{"formula": "Rb2PdBrCl3", "sg": "Amm2", "xc": "r²SCAN + SOC", "r2SCAN-calculated gap including spin-orbit effects [eV]": 1.63}
{"formula": "C12H15NO6", "sg": "P21", "xc": "r²SCAN + SOC", "r2SCAN-calculated gap including spin-orbit effects [eV]": 2.93}
{"formula": "BaCuGaP2", "sg": "No. 12", "xc": "r²SCAN + SOC", "r2SCAN-calculated gap including spin-orbit effects [eV]": 0.10}
{"formula": "AcO4RbSi", "sg": "No. 11", "xc": "r²SCAN + SOC", "r2SCAN-calculated gap including spin-orbit effects [eV]": 4.81}
{"formula": "SrTe4Y2", "sg": "No. 10", "xc": "r²SCAN + SOC", "r2SCAN-calculated gap including spin-orbit effects [eV]": 0.76}
{"formula": "BaCaAg2As2", "sg": "P-3m1", "xc": "r²SCAN + SOC", "r2SCAN-calculated gap including spin-orbit effects [eV]": 0.28}
{"formula": "ordered Rb0.5K0.5ZnAs0.5P0.5", "sg": "No. 156", "xc": "r²SCAN + SOC", "r2SCAN-calculated gap including spin-orbit effects [eV]": 0.88}
{"formula": "CdGa2SSe3", "sg": "No. 1", "xc": "r²SCAN + SOC", "r2SCAN-calculated gap including spin-orbit effects [eV]": 2.05}
{"formula": "NaInGa2Br8", "sg": "P-3", "xc": "r²SCAN + SOC", "r2SCAN-calculated gap including spin-orbit effects [eV]": 4.13}
{"formula": "As2F8Pd", "sg": "No. 12", "xc": "r²SCAN + SOC", "r2SCAN-calculated gap including spin-orbit effects [eV]": 0.92}
{"formula": "CsSb2", "sg": "No. 12", "xc": "r²SCAN + SOC", "r2SCAN-calculated gap including spin-orbit effects [eV]": 0.83}
{"formula": "Li5Pt2H9", "sg": "I4/mcm", "xc": "r²SCAN + SOC", "r2SCAN-calculated gap including spin-orbit effects [eV]": 0.17}
{"formula": "La2O9Si3", "sg": "No. 12", "xc": "r²SCAN + SOC", "r2SCAN-calculated gap including spin-orbit effects [eV]": 5.12}
{"formula": "C16H20O", "sg": "P21", "xc": "r²SCAN + SOC", "r2SCAN-calculated gap including spin-orbit effects [eV]": 4.15}
{"formula": "CsGa3", "sg": "No. 119", "xc": "r²SCAN + SOC", "r2SCAN-calculated gap including spin-orbit effects [eV]": 0.30}
{"formula": "Al2Se3", "sg": "No. 14", "xc": "r²SCAN + SOC", "r2SCAN-calculated gap including spin-orbit effects [eV]": 3.07, "experiment": "Al2Se3 (α): band gap = 3.1 eV"}
{"formula": "As2BaCaO7", "sg": "No. 2", "xc": "r²SCAN + SOC", "r2SCAN-calculated gap including spin-orbit effects [eV]": 4.56}
{"formula": "As2KPa", "sg": "No. 166", "xc": "r²SCAN + SOC", "r2SCAN-calculated gap including spin-orbit effects [eV]": 1.23}
{"formula": "C6H6AgNO4", "sg": "No. 14", "xc": "r²SCAN + SOC", "r2SCAN-calculated gap including spin-orbit effects [eV]": 1.99}
{"formula": "AlNOZn", "sg": "No. 29", "xc": "r²SCAN + SOC", "r2SCAN-calculated gap including spin-orbit effects [eV]": 1.82}
{"formula": "CuGaTeSe", "sg": "Cc", "xc": "r²SCAN + SOC", "r2SCAN-calculated gap including spin-orbit effects [eV]": 0.60, "experiment": "CuGaTeSe (I-42d): band gap = 1.4 eV (film, optical transmittance and reflectance)"}
{"formula": "AlGaHgSe4", "sg": "No. 82", "xc": "r²SCAN + SOC", "r2SCAN-calculated gap including spin-orbit effects [eV]": 1.48}
{"formula": "BaBiO4Rb", "sg": "No. 107", "xc": "r²SCAN + SOC", "r2SCAN-calculated gap including spin-orbit effects [eV]": 1.52}
{"formula": "C11H8Cl2N2O2", "sg": "P-1", "xc": "r²SCAN + SOC", "r2SCAN-calculated gap including spin-orbit effects [eV]": 2.65}